Calculated properties

Compound & Space group & System & measured & Functional & Cell volume per atom [Å^3/atom] \\
\hline
Pt$_{5}$Al & P4/mmm & - & - & LAK & 15.6 \\
ZnZrNi$_{2}$ & P4/mmm & - & - & SevenNet-l3i5 (machine-learned potential) & 14.4 \\
AuZn$_{3}$ & Pm$\bar{3}$m & - & AuZn3 (Pm-3n): volume = 15.43 Å³/atom (diffraction) & DFT (r2SCAN) & 14.8 \\
CaTaNO2 & P4mm & - & - & MS0 & 13.6 \\
La$_{2}$Al$_{2}$Se$_{3}$S & Pm & - & - & DFT (r2SCAN) & 23.8 \\
Ga2Al2PAs3 & Cm & - & - & DFT-PBEsol & 22.1 \\
MnGa4 & Im-3m & +2% biaxial strain in the (001) plane & - & DFT-PBEsol & 17.3 \\
BaSi$_{2}$ & P6/mmm & - & volume = 26.87 Å³/atom (diffraction) & TM & 24.2 \\